First-principles data

* Fe<sub>4</sub>Ni<sub>3</sub> [No. 2]: DFT-r2SCAN magnetic moment 1.91 μ_B/atom
* monoclinic CuMnO<sub>2</sub>: r²SCAN+U maximum local moment m<sub>max</sub> 3.38 μB, spontaneous magnetization 0.00 T, energy by which FM order is favored over the best competing order -26 meV per magnetic atom [measured: ordered moment = 3.03 μB (for Mn, roughly, at 4 K, by neutron diffraction, on a powder)]
* CaAl<sub>2</sub>O<sub>4</sub> [No. 186]: DFT-r2SCAN magnetic moment 0.00 μ_B/atom
* ordered Hg<sub>0.5</sub>Zn<sub>0.5</sub>Se [No. 33], (210)-oriented surface: DFT-r2SCAN γ<sub>surf</sub> 0.24 J m⁻²
* delafossite CuGaO<sub>2</sub> [No. 166], temperature: 300, mass of: Cu, mass: 7.0: Boltzmann equation in r²SCAN, with Cu's mass set to 7 orientation-averaged phonon thermal conductivity at 300 K from the Boltzmann transport equation using r²SCAN and a modified mass for one element 33.62 W/m-K, r2SCAN Boltzmann-transport lattice thermal conductivity κ<sub>l</sub> along the best-conducting direction at 300 K after mass substitution on one element 42.02 W/m-K, lattice thermal conductivity along the least conductive direction at 300 K (BTE, r2SCAN, one element's atomic mass modified) 29.42 W/m-K, κ<sub>L</sub>,max/κ<sub>L</sub>,min at 300 K (r²SCAN, BTE, mass of one element modified) 1.43, κ<sub>lat</sub> (avg., isotopically pure, 300 K, r2SCAN-BTE, mass of one element modified) 34.02 W/m-K, mean relative phonon linewidth at 300 K (BTE, r2SCAN, one element's mass changed) 1.54 %
* LiAgTiO3 [C2/m], gap: HSE06, wavelength: 589, thickness: 500: r²SCAN with independent particles and HSE06's gap, at long wavelengths independent-particle refractive index in the long-wavelength limit 2.34, zero-frequency birefringence at the independent-particle level 0.064
* CoOCl [No. 59]: r²SCAN+U+rVV10 shear modulus 29 GPa, elastic modulus 71 GPa
* PaTa<sub>2</sub>B<sub>3</sub>O<sub>12</sub> [No. 141], (114)-oriented surface: DFT-r2SCAN γ<sub>surf</sub> 0.80 J m⁻²
* BeMoTe [No. 63]: DFT-r2SCAN shear modulus 33 GPa, elastic modulus 80 GPa
* Mg<sub>3</sub>Te<sub>2</sub>I<sub>2</sub> [No. 31]: r²SCAN, of the electrons alone, at long wavelengths birefringence magnitude 0.024, refractive index n 2.090
* Sm<sub>2</sub>Te<sub>3</sub> [No. 62]: HSE06+D3 V/N 29.8 Å³ per atom
* ScSbTe3 [R3m]: DFT-HSE06 computed band gap E<sub>g</sub> 0.93 eV
* UTe7O24 [R-3, #148], temperature: 300: Boltzmann equation in the hybrid HSE06 κ<sub>l</sub>,avg (HSE06, T = 300 K) 28.2 W/m-K, κ<sub>L</sub> along the lowest-κ direction at 300 K (HSE06, BTE) 24.34 W/m-K, lattice thermal conductivity anisotropy ratio κ<sub>max</sub>/κ<sub>min</sub> at 300 K (BTE, HSE06) 1.47, mean ratio of phonon linewidth to phonon frequency at 300 K from the Boltzmann equation with HSE06 force constants 0.90 %
* Bi2Nb8O7 [I4/mmm], (001) surface: DFT-r2SCAN workfunction 4.73 eV
* Pd<sub>2</sub>Pt [No. 71], (001)-oriented surface: r²SCAN+rVV10 γ<sub>surf</sub> 2.13 J m⁻²
* Cd<sub>8</sub>SbAsP<sub>2</sub>I<sub>4</sub> [No. 1]: r²SCAN+rVV10 E<sub>f</sub> -0.33 eV/atom